DFT results

orthorhombic ScTaO4 (No. 65), -1.6% (001) biaxial strain by DFT (PBEsol) => longest Sc bond length in the first coordination shell 2.107 Å, lattice strain perpendicular to the (001) planes 1.005 %
cubic MgTi2O4 (No. 227) by HSE06 hybrid DFT => calculated band gap 0.00 eV
cubic CsCdCl3, +1.5% (001) biaxial strain by r²SCAN+D3(BJ) => volume 29.2 A^3/atom [experiment: unstrained CsCdCl3 (Pm-3m): volume = 28.12 Å³/atom (diffraction)]
monoclinic HfO2, +3% (001) biaxial strain by DFT (PBEsol) => longest Hf bond length in the first coordination shell 2.279 Å, lattice strain perpendicular to the (001) planes -2.444 %